| crystal | space group | system | theory | remark | result | measured |
|---|---|---|---|---|---|---|
| Re3Si | Pm-3n | - | r2SCAN meta-GGA | - | formation enthalpy 0.23 eV atom⁻¹ | Re3Si (phase not stated): formation enthalpy = -51.7 kJ/mol (298 K) |
| Si<sub>5</sub>GeSn<sub>4</sub> | R3m | - | LAK | - | calculated VBM–CBM gap 0.25 eV | - |
| β-molybdenum digermanide | I4/mmm | [110] axis strained uniaxially by +0.8% | rSCAN | - | DOS near E<sub>F</sub> (about ±0.2 eV) 0.157 states/eV per atom; Fermi velocity averaged over the Fermi surface 4.117 10⁵ m/s | - |
| caesium manganese bromide | P6<sub>3</sub>/mmc | -2% equibiaxial strain in (0001) | r2SCAN meta-GGA | not the ground state | total magnetic moment per atom 1.00 μ_B/atom | - |
| fluorite-type silicon(IV) oxide | - | - | RPA@r2SCAN | - | formation enthalpy -1.76 eV atom⁻¹ | SiO2 (P3121): formation enthalpy = -910.9 kJ/mol (298 K, Kubaschewski thermochemical tables) |
| CsSr<sub>2</sub>BiO<sub>5</sub> | Immm | at the lattice parameters of RbSr<sub>2</sub>BiO<sub>5</sub> | r2SCAN meta-GGA | doubtful | direction-averaged hole mass m<sub>h</sub> (harmonic mean) 2.652 m₀ | - |
| CrGaBr<sub>2</sub>F | P4/mmm | ferromagnetic configuration | r2SCAN meta-GGA | - | DOS near E<sub>F</sub> (about ±0.4 eV) 0.151 states/eV per atom; spin polarization near the Fermi level 91.78 %; largest on-site spin moment 3.485 Bohr magnetons | - |
| CdSn<sub>3</sub>S<sub>3</sub>Te | R3m | - | PET-OMat-S (machine-learned potential) | - | elastic tensor component C<sub>11</sub> 39.54 GPa; elastic tensor component C<sub>12</sub> 16.98 GPa; elastic tensor component C<sub>13</sub> 7.43 GPa; elastic tensor component C<sub>33</sub> 25.68 GPa; elastic tensor component C<sub>44</sub> -1.52 GPa | - |